First-principles data

Task: estimate the r2SCAN result for Ti2CuZn3 in P63/mmc.
Answer: maximum atomic magnetic moment μ_max 1.09 μB, saturation magnetization 0.38 T, magnitude of the spin polarisation P at the Fermi energy 10 % and energy of the lowest non-ferromagnetic order relative to the ferromagnetic state 78 meV per magnetic atom

Task: estimate the PBEsol result for NiPd3Cu2 in P-3m1.
Answer: shear modulus μ 37 GPa and Young's modulus E 105 GPa

Task: estimate the HSEsol result for CuO in Cccm.
Answer: magnetization M 0.00 Bohr magnetons per atom

Q: What does HSE06 give for Rb2W2O3(O2)4·3H2O in P-1?
A: The theoretical min. direct gap is 4.85 eV.

Task: estimate the r2SCAN result for SrY3HfN5 in C2/m.
Answer: ΔHf -1.79 eV atom⁻¹

Task: estimate the PBEsol+DMFT at 600 K with a fixed double counting, paramagnetic result for MoMn4Ru3 in P-6m2 (double counting: fixed, bands: pbesol, kelvin: 600).
Answer: gap in the paramagnetic DMFT spectral function 0.0 eV, largest persistent on-site moment along one axis in the paramagnetic DMFT solution 3.01 μB and largest single-axis instantaneous local moment from dynamical mean-field theory 3.35 μB

Task: estimate the r2SCAN result for TaMn7Ni8Sb8 in F-43m.
Answer: shear modulus μ 61 GPa and Young's modulus E 155 GPa

Q: What does r²SCAN+U+rVV10 give for Hg2MnF6 in P-1?
A: The ΔHf is -2.06 eV atom⁻¹.

Task: estimate the r2SCAN result for Ca2GaSnN3 in C2/m.
Answer: ΔHf -0.69 eV atom⁻¹

Q: What does r²SCAN+U+rVV10 give for Co3O2(TeO3) in P1?
A: The magnetization M is 0.08 Bohr magnetons per atom.

Q: What does r²SCAN+rVV10 give for Si2Sb3 in C2/m?
A: The mass per unit volume is 4.69 g/cm³, the energy relative to competing phases is 141 meV/atom and the atomisation energy per atom is 3.46 eV atom⁻¹.

Task: estimate the r2SCAN result for La2PdSiO6 in P212121.
Answer: theoretical min. direct gap 2.14 eV

Task: estimate the r2SCAN result for CrNi2Ir in P42/mmc.
Answer: atomic volume 12.0 Å^3/atom

Task: estimate the r2SCAN result for avicennite (Tl2O3).
Answer: atomic volume 14.9 Å^3/atom
In the lab, it shows a volume of 14.62 Å³/atom (diffraction).

Task: estimate the r²SCAN+rVV10 result for Cu2TaO4 in P21/c.
Answer: theoretical energy band gap 0.43 eV

Task: estimate the r2SCAN result for the (20-21) surface of ScTaN2 in P63/mmc.
Answer: E_surf 2.51 J m⁻²

Task: estimate the r2SCAN result for the (110) surface of MnSi in P4/mmm.
Answer: E_surf 1.14 J m⁻²

Q: What does r2SCAN give for BaSr5As3 in P1?
A: The mass per unit volume is 4.08 g/cm³, the energy relative to competing phases is 48 meV/atom and the atomisation energy per atom is 3.27 eV atom⁻¹.

Task: estimate the r2SCAN result for Ga4Ge3 in C2/m.
Answer: mass per unit volume 5.62 g/cm³, energy relative to competing phases 34 meV/atom, atomisation energy per atom 3.25 eV atom⁻¹ and DOS at EF 0.18 per eV per atom

Task: estimate the r2SCAN result for FeGaGe2 in P-3m1.
Answer: atomic volume 18.7 Å^3/atom

Task: estimate the r2SCAN result for Ba2CuZrN3 in Pnma.
Answer: theoretical energy band gap 0.56 eV

Q: What does r2SCAN give for the (310) facet of Sc5Co4Pd6Al4Sb in I-4?
A: The E_surf is 1.59 J m⁻².

Q: What does r²SCAN+U give for Ni3IrO5 in Pm?
A: The magnetization M is 0.02 Bohr magnetons per atom.

Q: What does r2SCAN give for Ca2TiSe4 in Pbam?
A: The magnetization M is 0.00 Bohr magnetons per atom.